Simulation summary

compound  symmetry  case  theory  average volume per atom [Å³/atom]  observed
In4SiGeS2Te4  Amm2, No. 38  under 1 GPa  PBEsol  25  -
Ca2La4Ge2ON  I4/mmm, No. 139  -  PBEsol  23  -
Sn2Mn2S3Te  Pm, No. 6  -  r2SCAN  27  -
Ga4GeAs2Se  I-42m  -  PBEsol  23  -
MoPt2  Immm, No. 71  (100) plane strained biaxially by +0.8%  PBEsol  15  unstrained MoPt2 (Immm): volume 15.06 Å³/atom (diffraction)
LaTaO4  I4_1/amd, No. 141  -  HSE06  17  LaTaO4 (Cmc21): volume 13.61 Å³/atom (diffraction)
L12 TiPt3  Pm-3m  -  MEAM (force field)  15  volume 14.80 Å³/atom (diffraction)
Heusler VNi2Sn  -  -  PET-OMat-S (machine-learned potential)  14  volume 13.74 Å³/atom (diffraction)
Ti2Ag  I4/mmm, No. 139  -2% [100] uniaxial strain  PBEsol  16  -
Nb2Al  I4/mmm  -  PBEsol+SOC  17  -
MoTaN  P4/nmm, No. 129  -  mBEEF  12  volume 12.34 Å³/atom (diffraction)
CdHg6Te7  R3m, No. 160  -  PET-OMAD-S (machine-learned potential)  35  -
Zn7Al  Fm-3m, No. 225  -  LAK  15  -
HgZn3Se2Te2  P3m1, No. 156  -1.5% [11-20] uniaxial strain  BLYP  30  -
MgB  R-3m, No. 166  -  BEEF-vdW  13  -
In3Bi2  P-3m1, No. 164  -  r²SCAN+SOC  33  -